Simulation summary

Calculations on In at the Sn position (In_Sn) in tetragonal Sn₂Pd₉V (space group No. 123) (sublattice concentration 1/4) with DFT-r2SCAN yield a lattice parameter along the a axis of 3.956 angstrom, a cell parameter along the c axis of 11.89 angstrom, an average distance from the impurity site to the 12 nearest atoms of 2.828 angstrom and a per-atom volume change ΔV/V0 of -0.109 %.
With TASK, we obtain for CaCdI4 (space group C2/m) (remark: doubtful) a directionally averaged hole effective mass (harmonic mean) of 1.088 m₀.
With DFT-PBEsol, we obtain for a δ′-Ti₂N(101) slab (space group No. 141) (thickness t = 7.4 Å) a work function of 2.85 eV.
Calculations on trigonal In₆N₅As (space group No. 157) with MACE-MPA-0 (machine-learned potential) yield a formation energy from the elements of 0.05 eV per atom.
With DFT (LDA), we obtain for tetragonal GaHg₂CuS₄ (space group No. 82) (remark: doubtful: it includes the strain energy of another functional's geometry) a formation energy from the elements of -0.48 eV per atom.
With DFT (LDA), we obtain for LaSeO3F (space group P-1) a calculated band gap of 4.25 eV.
With DFT-r2SCAN, we obtain for monoclinic ordered In₀.₂Al₀.₈As₀.₂P₀.₂Sb₀.₆ (space group No. 8) (remark: doubtful) a directionally averaged hole effective mass (harmonic mean) of 0.222 m₀.
Calculations on tetragonal Sc₂GeSe (space group No. 123) with TPSS yield a mean density of states in a window of roughly ±0.4 eV centred on EF of 0.281 states/eV per atom.
Calculations on La at the Y position (LaY) in rhombohedral BiY₃O₆ (space group No. 148) (sublattice concentration 1/12) with rVV10 yield a calculated largest Eg near the Fermi energy of 2.675 eV and a calculated energy gap between occupied and unoccupied states of 2.675 eV.
With DFT-PBEsol, we obtain for Si at the Bi position (SiBi) in orthorhombic CrBiO₃ (sublattice concentration 1/8) (remark: not the ground state) a total magnetic moment per cell of 23 μB and a largest local spin magnetic moment μ_spin of 2.443 μB.
With PBEsol+DMFT, we obtain for Rh at the Zn position (RhZn) in spinel Ga₂ZnO₄ (space group No. 227) (dopant: Rh, 12.5%) a largest long-lived d-shell local moment in the paramagnetic state of 2.666 μB and a largest instantaneous d-shell magnetic moment of 2.722 μB.
Calculations on a L12 Pd₃Fe(311) slab (thickness t = 5.8 Å) with DFT-HSE06 (remark: doubtful: the cells may be in different spin or electronic states, so their differences needn't come from the stated change) yield a work function of 4.47 eV.
Calculations on the (11-20) surface of Sn2GeSe3 (space group P3m1) (6.2 Å film) with HISS yield a calculated band gap of 1.05 eV.
With DFT-HSE06, we obtain for a neutral Ge monovacancy (VGe) in monoclinic ScYGe₂O₇ (space group No. 5) (33-atom host supercell) an average outward movement of the atoms coordinating the defect site of 0.218 angstrom and a maximum host-atom displacement of 0.525 angstrom.
With vdW-DF-C09, we obtain for a neutral interstitial B atom (Bᵢ) in monoclinic Sn₃Rh₄Sb (space group No. 6) (32-atom host supercell) a mean density of states in a window of roughly ±0.4 eV centred on EF of 0.353 states/eV per atom.
With DFT-HSE06, we obtain for a tetragonal PdRhFe(110) slab (space group No. 129) (thickness t = 5.7 Å) (remark: doubtful) a work function of 4.62 eV.
When undoped CdSiAs2 (I-42d) is measured, the band gap is 1.55 eV. Calculations on Rh at the Cd position (RhCd) in chalcopyrite CdSiAs₂ (space group No. 122) (sublattice concentration 1/8) with DFT-r2SCAN yield a calculated largest Eg near the Fermi energy of 0.251 eV and a calculated energy gap between occupied and unoccupied states of 0.000 eV.
Calculations on the (11-20) surface of YbZn2As2 (space group P-3m1) (8.3 Å film) with DFT-HSE06 yield an ionization potential (IP) of 4.19 eV.
With PET-MAD-S 1.6 (machine-learned potential), we obtain for tetragonal ZnTiMg (space group No. 129) a lowest zone-center optical phonon frequency (negative if imaginary) of 106.2 1/cm.
With DFT-HSE06, we obtain for O at the N position (ON) in tetragonal NiLa₂N₂ (space group No. 139) (sublattice concentration 1/10) (remark: doubtful: the average over energy may be far from the value at the Fermi level itself, and can even change the other way) a mean density of states in a window of roughly ±0.4 eV centred on EF of 0.118 states/eV per atom.
With DFT-r2SCAN, we obtain for a slab cut parallel to the (100) plane of CrB (approximately 9 Å thick, with Mo on the outermost Cr sites) a mean density of states in a window of roughly ±0.2 eV centred on EF of 0.619 states/eV per atom.
With DFT-r2SCAN, we obtain for orthorhombic BiCaLi (space group No. 62) an atomic volume of 26.0 Å³ per atom.
With OFR2, we obtain for TaPd (space group P4/mmm) a mean density of states in a window of roughly ±0.2 eV centred on EF of 0.761 states/eV per atom and an average vF of 5.299 10⁵ m/s.
With optPBE-vdW, we obtain for a neutral Ga vacancy (site 3 of 3) in Sr2Zn3Ga4Si (space group P-4m2) (30-atom cell, from the pure elements) (remark: doubtful: it includes the strain energy of another functional's geometry) a formation energy E_f of 0.83 eV.